Simulation summary

| formula | space group | case | theory | remark | result | measured |
|---|---|---|---|---|---|---|
| aluminum monophosphide | F-43m | same cell size and shape as AlAs | GW (G₀W₀@PBE) | - | calculated smallest direct gap 3.237 eV | unstrained AlP (cubic, F-43m): smallest direct gap = 3.6 eV (4.2 K, at Γ point) |
| carborundum | Cm | - | PBE | doubtful: it includes the strain energy of another functional's geometry | formation energy 0.00 eV/atom | SiC (phase not stated): formation enthalpy = -65.3 kJ/mol (298 K, marked uncertain) |
| Ag3CdNiSe4 | P-43m | spins alternating (110) planes | RPBE | doubtful | energy relative to the ferromagnetic start 23.19 meV per Ni atom | - |
| Li2Co9In3C4 | P6/mmm | - | PBE | - | volume 12.6 Å³/atom | - |
| HfVO4 | P21/c | under uniaxial strain of +1.6% in the [010] direction | PBEsol | - | largest spin moment on one atom 0.986 μB; energy relative to the unstrained cell 1.265 meV/atom; uniaxial stress, positive in tension 2.436 GPa | - |
| A-lanthanum sesquioxide | - | - | LDA | - | volume 15.6 Å³/atom | La2O3 (Ia-3): volume = 18.62 Å³/atom (diffraction) |
| vacancy-ordered double perovskite cesium hexachlorotellurate(IV) | - | - | PBEsol | - | lowest optical phonon at the zone centre (negative if imaginary) 43.34 cm⁻¹; mean electronic relative permittivity 3.388 | - |
| YLaSiGeO7 | P1 | - | HSE06 | - | calculated smallest direct gap 6.147 eV | - |
| HfPtSSe3 | - | 2D sheet, +3% equibiaxial in-plane strain | HSE06@PBE | - | calculated smallest direct gap 1.803 eV | - |
| Fe2Co2Pd3Ni | P2/m | +1.6% biaxial strain parallel to (001), zero out-of-plane strain | PW91 | - | net magnetic moment 1.45 μB/atom | - |
| ordered Rb0.5Li0.5Au | P4/mmm | - | r2SCAN | - | density of states within about 0.2 eV of the Fermi level 0.172 states/eV per atom | - |
| Ga3As2Sb | P3m1 | - | PBEsol | - | lattice constant a 4.114 Å; lattice constant c 10.08 Å; density 5.402 g/cm³; mean distance to the nearest neighbour 2.480 Å | - |